{"formula": "Al4PAs3", "sg": "Pm", "xc": "r2SCAN", "remark": "without LO-TO splitting", "highest phonon wavenumber at q = 0 (without LO–TO splitting) [cm-1]": 412}
{"formula": "rhombohedral Si2Ge3", "sg": "R-3m, rhombohedral", "xc": "PBEsol", "remark": "without LO-TO splitting", "highest phonon wavenumber at q = 0 (without LO–TO splitting) [cm-1]": 482}
{"formula": "tetradymite-type Sb2SeTe2", "case": "shear strain of +6.75% between the [1-100] and [0001] directions", "xc": "rVV10", "remark": "without LO-TO splitting", "highest phonon wavenumber at q = 0 (without LO–TO splitting) [cm-1]": 168, "experiment": "unstrained Sb2SeTe2 (rhombohedral tetradymite-type, R-3m): highest zone-centre phonon 168 cm⁻¹ (300 K, polarised micro-Raman)"}
{"formula": "rhombohedral Ga2B2P3Sb", "sg": "R3m, rhombohedral", "xc": "r2SCAN", "remark": "without LO-TO splitting", "highest phonon wavenumber at q = 0 (without LO–TO splitting) [cm-1]": 753}
{"formula": "In5P2As2Sb", "sg": "I-4m2", "xc": "r2SCAN", "remark": "without LO-TO splitting", "highest phonon wavenumber at q = 0 (without LO–TO splitting) [cm-1]": 309}
{"formula": "monoclinic Y4AsSbBi2", "sg": "P2/m, monoclinic", "xc": "r2SCAN", "remark": "without LO-TO splitting", "highest phonon wavenumber at q = 0 (without LO–TO splitting) [cm-1]": 189}
{"formula": "hexagonal WHfS4", "sg": "P-6m2, hexagonal", "case": "same cell size and shape as WMoS4", "xc": "HSE06+D3(BJ)", "remark": "without LO-TO splitting", "highest phonon wavenumber at q = 0 (without LO–TO splitting) [cm-1]": 467}
{"formula": "NaPdO6Br", "sg": "P312", "xc": "PBEsol", "remark": "without LO-TO splitting", "highest phonon wavenumber at q = 0 (without LO–TO splitting) [cm-1]": 654}
{"formula": "tetragonal MgHfN2", "sg": "I-42d, tetragonal", "xc": "r2SCAN", "remark": "without LO-TO splitting", "highest phonon wavenumber at q = 0 (without LO–TO splitting) [cm-1]": 756}
{"formula": "monoclinic Cu2ZnSnSe3Te", "sg": "Cm, monoclinic", "case": "(001) biaxial strain, ε = -1.2%", "xc": "PET-MAD-S 1.6 (machine-learned potential)", "remark": "without LO-TO splitting", "highest phonon wavenumber at q = 0 (without LO–TO splitting) [cm-1]": 216}
{"formula": "monoclinic Co2Fe3", "sg": "C2/m, monoclinic", "case": "(001) plane strained biaxially by +2.4%, remaining dimensions unchanged", "xc": "r2SCAN", "remark": "without LO-TO splitting", "highest phonon wavenumber at q = 0 (without LO–TO splitting) [cm-1]": 268}
{"formula": "rhombohedral ZnIn4As4Se", "sg": "R3m, rhombohedral", "xc": "PBEsol", "remark": "without LO-TO splitting", "highest phonon wavenumber at q = 0 (without LO–TO splitting) [cm-1]": 243}
{"formula": "ZrCoPtZn", "sg": "F-43m", "case": "on the lattice of ZrCoNiZn", "xc": "PBEsol", "remark": "without LO-TO splitting", "highest phonon wavenumber at q = 0 (without LO–TO splitting) [cm-1]": 254}
{"formula": "Ga2Al3As2Sb3", "sg": "R3m", "case": "at 1.5 GPa", "xc": "PET-OMAD-S+D3(BJ) (machine-learned potential)", "remark": "without LO-TO splitting", "highest phonon wavenumber at q = 0 (without LO–TO splitting) [cm-1]": 354}
{"formula": "triclinic Se5S3", "sg": "P1, triclinic", "case": "pressure: 2 GPa", "xc": "rVV10", "remark": "without LO-TO splitting", "highest phonon wavenumber at q = 0 (without LO–TO splitting) [cm-1]": 384}
{"formula": "BaPtSeO6", "sg": "P312", "xc": "r²SCAN+D3(BJ)", "remark": "without LO-TO splitting", "highest phonon wavenumber at q = 0 (without LO–TO splitting) [cm-1]": 704}
{"formula": "PtNi5", "sg": "Cmmm", "xc": "PBEsol", "remark": "without LO-TO splitting", "highest phonon wavenumber at q = 0 (without LO–TO splitting) [cm-1]": 277}
{"formula": "monoclinic K3MgCdBiO6", "sg": "C2, monoclinic", "xc": "PBEsol", "remark": "without LO-TO splitting", "highest phonon wavenumber at q = 0 (without LO–TO splitting) [cm-1]": 512}
{"formula": "hexagonal Ta3C2S", "sg": "P63/mmc, hexagonal", "xc": "PBEsol", "remark": "without LO-TO splitting", "highest phonon wavenumber at q = 0 (without LO–TO splitting) [cm-1]": 662}
{"formula": "cubic Ca2AgGa", "sg": "Fm-3m, cubic", "xc": "HSE06", "remark": "without LO-TO splitting", "highest phonon wavenumber at q = 0 (without LO–TO splitting) [cm-1]": 191}
{"formula": "hexagonal SrNi", "sg": "P63/mmc, hexagonal", "case": "same cell size and shape as BaNi", "xc": "HSE06", "remark": "without LO-TO splitting", "highest phonon wavenumber at q = 0 (without LO–TO splitting) [cm-1]": 216}
{"formula": "monoclinic In2CuGa3O6", "sg": "C2/m, monoclinic", "case": "(001) biaxial strain, ε = -1.5%", "xc": "r2SCAN", "remark": "without LO-TO splitting", "highest phonon wavenumber at q = 0 (without LO–TO splitting) [cm-1]": 660}
{"formula": "tetragonal K2HgSnTe4", "sg": "I-42m, tetragonal", "xc": "PET-OMAD-S (machine-learned potential)", "remark": "without LO-TO splitting", "highest phonon wavenumber at q = 0 (without LO–TO splitting) [cm-1]": 184}
{"formula": "Zn3CdTe4", "sg": "Amm2", "xc": "Stillinger-Weber (force field)", "remark": "without LO-TO splitting", "highest phonon wavenumber at q = 0 (without LO–TO splitting) [cm-1]": 297}
{"formula": "monoclinic TiNb4", "sg": "C2/m, monoclinic", "xc": "HSEsol", "remark": "without LO-TO splitting", "highest phonon wavenumber at q = 0 (without LO–TO splitting) [cm-1]": 197}
{"formula": "hexagonal ZrC (zirconium monocarbide)", "sg": "P6/mmm, hexagonal", "case": "same cell size and shape as ZrO", "xc": "r2SCAN", "remark": "without LO-TO splitting", "highest phonon wavenumber at q = 0 (without LO–TO splitting) [cm-1]": 790}
{"formula": "monoclinic SrCaPb2TeS3", "sg": "Pm, monoclinic", "case": "same cell size and shape as SrCaSn2TeS3", "xc": "PBEsol", "remark": "without LO-TO splitting", "highest phonon wavenumber at q = 0 (without LO–TO splitting) [cm-1]": 229}
{"formula": "Mg2Cd2HgTe5", "sg": "Imm2", "case": "+1.6% biaxial strain in the (100) plane", "xc": "PBEsol", "remark": "without LO-TO splitting", "highest phonon wavenumber at q = 0 (without LO–TO splitting) [cm-1]": 243}
{"formula": "LaNi2SbAs", "sg": "Cmcm", "xc": "r2SCAN", "remark": "without LO-TO splitting", "highest phonon wavenumber at q = 0 (without LO–TO splitting) [cm-1]": 254}
{"formula": "Hg3SeTe2", "sg": "I-4m2", "xc": "Stillinger-Weber (force field)", "remark": "without LO-TO splitting", "highest phonon wavenumber at q = 0 (without LO–TO splitting) [cm-1]": 203}
{"formula": "tetragonal Rb4Sr4AsPBi2", "sg": "I4mm, tetragonal", "xc": "PBEsol", "remark": "without LO-TO splitting", "highest phonon wavenumber at q = 0 (without LO–TO splitting) [cm-1]": 188}
{"formula": "K2NiF4-type C2S", "sg": "I4/mmm, tetragonal", "case": "+2.4% strain applied along the [110] axis", "xc": "r2SCAN", "remark": "without LO-TO splitting", "highest phonon wavenumber at q = 0 (without LO–TO splitting) [cm-1]": 714}